First-principles data

With r2SCAN+rVV10, we obtain for FeNi2Te4 (space group C2/m) (biaxially strained by +2% in the (001) plane) a mean density of states in a window of roughly ±0.2 eV centred on E_F of 0.712 states/eV per atom, an E_strain of 8.088 meV per atom and a direction-averaged in-plane stress σ_ip (positive for tension) of 3.199 GPa.
With r2SCAN-L, we obtain for CaAg2In (space group Fm-3m) (at a pressure of 1.5 GPa) a mean density of states in a window of roughly ±0.2 eV centred on E_F of 0.435 states/eV per atom and a mean carrier speed at the Fermi energy of 8.012 10⁵ m/s.
Calculations on LaPdIn2Si (space group Imm2) with optB88-vdW yield a mean density of states in a window of roughly ±0.2 eV centred on E_F of 0.266 states/eV per atom.
With TM, we obtain for ZnInF6 (space group R-3) (+3.6% shear strain between [0001] and [1-100]) a mean density of states in a window of roughly ±0.2 eV centred on E_F of 0.918 states/eV per atom.
Calculations on Sc2GeS (space group R-3m) with MS0 yield a mean density of states in a window of roughly ±0.2 eV centred on E_F of 0.258 states/eV per atom and a mean carrier speed at the Fermi energy of 4.983 10⁵ m/s.
Calculations on TiMoGe2Si2 (space group Amm2) (-1% uniaxial deformation along [001]) with LDA yield a mean density of states in a window of roughly ±0.2 eV centred on E_F of 0.429 states/eV per atom, an E_strain of 1.489 meV per atom and a σ (uniaxial, tension positive) of -3.326 GPa.
With optPBE-vdW, we obtain for HfPdGeSi (space group Pmn21) a mean density of states in a window of roughly ±0.2 eV centred on E_F of 0.398 states/eV per atom.
Calculations on AuZn5 (space group P-62m) with r2SCAN+rVV10 yield a mean density of states in a window of roughly ±0.2 eV centred on E_F of 0.157 states/eV per atom.
With r2SCAN, we obtain for NbWVC3 (space group Amm2) a mean density of states in a window of roughly ±0.2 eV centred on E_F of 0.656 states/eV per atom, an intraband plasma frequency ω_p (isotropic average) of 3.886 eV and a directionally averaged resistivity–mean free path product of 10.55 10⁻¹⁶ Ω m².
Calculations on LaPd2Ga (space group R-3m) (on the lattice of LaPd2Sn) with rSCAN yield a mean density of states in a window of roughly ±0.2 eV centred on E_F of 0.549 states/eV per atom and a mean carrier speed at the Fermi energy of 5.641 10⁵ m/s.
With TM, we obtain for B2 PdAl (space group Pm-3m) (+3.38% shear strain between [110] and [001]) a mean density of states in a window of roughly ±0.2 eV centred on E_F of 0.319 states/eV per atom, a mean carrier speed at the Fermi energy of 10.20 10⁵ m/s, an E_strain of 5.001 meV per atom and a τ_shear of 3.448 GPa.
Calculations on Hf2IrNi3 (space group R-3m) with r2SCAN yield a mean density of states in a window of roughly ±0.2 eV centred on E_F of 0.725 states/eV per atom, a directionally averaged resistivity–mean free path product of 12.92 10⁻¹⁶ Ω m², a bulk resistivity × MFP, basal plane of 13.04 10⁻¹⁶ Ω m² and a ρλ along the c-axis of 12.69 10⁻¹⁶ Ω m².
With r2SCAN, we obtain for Cd3Ga2 (space group P-3m1) (lattice parameters set to Ag3Ga2 values) (remark: doubtful) a mean density of states in a window of roughly ±0.2 eV centred on E_F of 0.308 states/eV per atom.
With PBEsol+SOC, we obtain for hcp Co (space group P63/mmc) a mean density of states in a window of roughly ±0.2 eV centred on E_F of 0.867 states/eV per atom, a highest spin magnetic moment among all atomic sites of 1.583 Bohr magnetons and a maximum on-site orbital magnetic moment (absolute value) of 0.067 Bohr magnetons. Experiment gives it an ordered moment of 1.71 μB (powder, for Co).
With HSE12, we obtain for HfNi6Al (space group P-6m2) (lattice parameters set to HfNi6Sn values) a mean density of states in a window of roughly ±0.2 eV centred on E_F of 0.201 states/eV per atom.
With PBEsol, we obtain for ordered Si0.5Ge0.25Sn0.25 (space group P3m1) (biaxially strained by -2% in the (10-10) plane) a mean density of states in a window of roughly ±0.2 eV centred on E_F of 0.148 states/eV per atom, an intraband plasma frequency ω_p (isotropic average) of 1.634 eV, a directionally averaged resistivity–mean free path product of 75.06 10⁻¹⁶ Ω m², an E_strain of 8.492 meV per atom and a direction-averaged in-plane stress σ_ip (positive for tension) of -2.959 GPa.
With LDA, we obtain for SrMg2InAl (space group I4mm) a mean density of states in a window of roughly ±0.2 eV centred on E_F of 0.548 states/eV per atom.
Calculations on La3Zn2Ga (space group P4/mmm) (-0.75% biaxial strain in the (100) plane) with AM05 yield a mean density of states in a window of roughly ±0.2 eV centred on E_F of 1.101 states/eV per atom.
Calculations on ordered Ti0.5Zr0.5Se0.5Te1.5 (space group P3m1) (lattice parameters set to TiMoSeTe3 values) with rVV10 yield a mean density of states in a window of roughly ±0.2 eV centred on E_F of 0.611 states/eV per atom.
With LDA, we obtain for SrIn3 (space group R-3m) a mean density of states in a window of roughly ±0.2 eV centred on E_F of 0.386 states/eV per atom and a mean carrier speed at the Fermi energy of 7.304 10⁵ m/s.
Calculations on L12 TiIr3 with SCAN yield a mean density of states in a window of roughly ±0.2 eV centred on E_F of 0.586 states/eV per atom and a mean carrier speed at the Fermi energy of 5.292 10⁵ m/s.
With LDA, we obtain for Zn4GaSn (space group Pmmm) a mean density of states in a window of roughly ±0.2 eV centred on E_F of 0.331 states/eV per atom.
Calculations on CuPd2In (space group Fm-3m) with r2SCAN+D3(BJ)-ATM yield a mean density of states in a window of roughly ±0.2 eV centred on E_F of 0.378 states/eV per atom and a mean carrier speed at the Fermi energy of 8.668 10⁵ m/s.
Calculations on CaPtSn (space group P4/nmm) with vdW-DF3-opt2 yield a mean density of states in a window of roughly ±0.2 eV centred on E_F of 0.593 states/eV per atom.